First-principles data

With r2SCAN+rVV10, we obtain for Bi2Se4Sr (#166) (absolute temperature 600 K) a 50% quantile of the κ_L-weighted phonon frequency distribution of 33 1/cm and a 90% quantile of the κ_L-weighted phonon frequency distribution of 105 1/cm.
With r2SCAN, we obtain for InLa2O6Rh (#14) a band center of the strongest IR absorption of 401 1/cm, an integrated IR intensity (strongest peak) of 1101 km/mol, a total intensity of the IR-active modes of 8056 km/mol and a highest polar LO phonon frequency of 627 1/cm.
With r2SCAN+U, we obtain for InO6Sr2W (#14) a first moment of the normalized strontium partial phonon density of states of 133 1/cm, a first moment of the normalized indium partial phonon density of states of 186 1/cm, a first moment of the normalized tungsten partial phonon density of states of 189 1/cm and a first moment of the normalized oxygen partial phonon density of states of 398 1/cm.
With r2SCAN, we obtain for laurite (ruthenium disulfide) (absolute temperature 300 K) a phononic part of the thermal conductivity of 29 W/m-K, a monoisotopic lattice thermal conductivity of 32 W/m-K, a κ_ph with boundary scattering for 100 nm grains of 15 W/m-K, a lattice contribution to the thermal diffusivity of 13 mm²/s, a constant-volume heat capacity of 2.31 MJ/(m³ K) and an anharmonic phonon linewidth as a percentage of phonon frequency (weighted by heat capacity) of 0.34. Measurements on RuS2 (Pa-3) find a thermal conductivity of 20 W/(m K) (polycrystal, 300 K).
Calculations on D022 tantalum trialuminide (#139) with r2SCAN with spin–orbit coupling (remark: The undoped crystal's own electrons and holes change the coefficient by 10 μV/K or more up to 10²¹ per cm³ at 300 K, up to 10²¹ at 600 K and up to 10²¹ at 900 K, and the second set's often at heavier doping and lower temperature too. Those values, of which some even have their sign reversed, hang on the overlap, and on giving electrons and holes the same relaxation time. HSE06 gives these bands no gap) yield an intrinsic S_aa(300 K) of -1 μV/K, an intrinsic S_aa(600 K) of 9 μV/K, an intrinsic S_aa(900 K) of 8 μV/K, an intrinsic Seebeck coefficient along the c axis at room temperature of -42 μV/K, an intrinsic Seebeck coefficient along the c axis at 600 K of -37 μV/K and an intrinsic Seebeck coefficient along the c axis at 900 K of -34 μV/K.
Calculations on DyAlO3 (Pnma) with r2SCAN yield a Froehlich coupling parameter of the electron polaron of 3.59, a polaronic binding energy of a conduction electron of 292 meV, an electron-polaron mass m_pol of 4.2 m_e, a Fröhlich α (holes) of 3.97, a polaron binding energy E_p (holes) of 326 meV and a polaronic hole mass of 7.2 m_e.
With r2SCAN, we obtain for Cu2OCl2 (Fddd) (at 300 K) a lattice contribution to the thermal conductivity parallel to a of 4.2 W/m-K, a κ_ph ∥ b of 5.8 W/m-K and a lattice thermal conductivity along [001] of 2.5 W/m-K.
Calculations on chalcostibite copper antimony disulfide with r2SCAN and r2SCAN+rVV10 yield a static k value of 23. Experimentally, CuSbS2 (Pnma) has a static permittivity of 100 (295 K, at 10 GHz, along chain axis).
Calculations on MoSe2 (P-6m2) with r2SCAN and r2SCAN+rVV10 (remark: signs depend on the cell's orientation) yield an electro-optic tensor element r22 of 0.03 pm/V.
With r2SCAN+U, we obtain for B6MnO18Sr6Y (#2) (absolute temperature 300 K) an intragranular κ_lat along the a axis (grain size 100 nm) of 1.6 W/m-K, an intragrain lattice thermal conductivity along b for a grain size of 100 nm of 1.6 W/m-K and a grain-interior phonon thermal conductivity parallel to c at 100 nm grain size of 1.5 W/m-K.
Calculations on the XPS V 2p signal of MoO2V (#7) (reference: vanadium, in space group 229) with r2SCAN yield a binding energy relative to the Fermi level of 512.18 eV, a XPS chemical shift of 0.08 eV, a core-level shift in the initial-state approximation of 0.59 eV and a relaxation contribution to the binding energy shift of -0.51 eV.
With r2SCAN+rVV10 and HSE06, we obtain for K6MnS4 (#186) a maximum longitudinal piezoelectric modulus e of 0.37 C/m2, a largest longitudinal piezoelectric charge coefficient of 18.1 pC/N, a maximum shear piezoelectric charge constant of 20.0 pC/N, an absolute value of the hydrostatic piezoelectric modulus d_h of 4.2 pC/N, a longitudinal piezoelectric g constant maximised over direction of 268 mV m/N and a maximum piezoelectric coupling k² for the thickness mode of 6.3 %.
Calculations on Ba2GeSe4 (#11) with r2SCAN yield a root mean square displacement (RMSD) of germanium atoms along a single axis at 0 K of 4.2 pm, a root mean square displacement (RMSD) of germanium atoms along a single axis at room temperature of 11.1 pm, a root mean square displacement (RMSD) of selenium atoms along a single axis at 0 K of 4.9 pm, a root mean square displacement (RMSD) of selenium atoms along a single axis at room temperature of 13.3 pm, a root mean square displacement (RMSD) of barium atoms along a single axis at 0 K of 4.4 pm and a root mean square displacement (RMSD) of barium atoms along a single axis at room temperature of 12.8 pm.
With r2SCAN with spin–orbit coupling, we obtain for p-type carriers in γ-lithium beryllium silicate a Seebeck coefficient α for a doping density of 1e+18/cm³ at 900 K of 832 μV/K, a Seebeck coefficient α for a doping density of 1e+19/cm³ at 900 K of 634 μV/K, a Seebeck coefficient α for a doping density of 1e+20/cm³ at 900 K of 437 μV/K and a Seebeck coefficient α for a doping density of 1e+21/cm³ at 900 K of 247 μV/K.
Calculations on electrons in the conduction band of Re4Si7 (#8) with HSE06 with spin–orbit coupling yield a Seebeck coefficient α for a doping density of 1e+18/cm³ at 600 K of -28 μV/K, a Seebeck coefficient α for a doping density of 1e+19/cm³ at 600 K of -286 μV/K, a Seebeck coefficient α for a doping density of 1e+20/cm³ at 600 K of -184 μV/K and a Seebeck coefficient α for a doping density of 1e+21/cm³ at 600 K of -57 μV/K.
Calculations on GaLa5Se8 (#82) with r2SCAN yield a refractive index for light polarized perpendicular to the c axis of 3.022 and a refractive index for light polarized along the c axis of 2.970.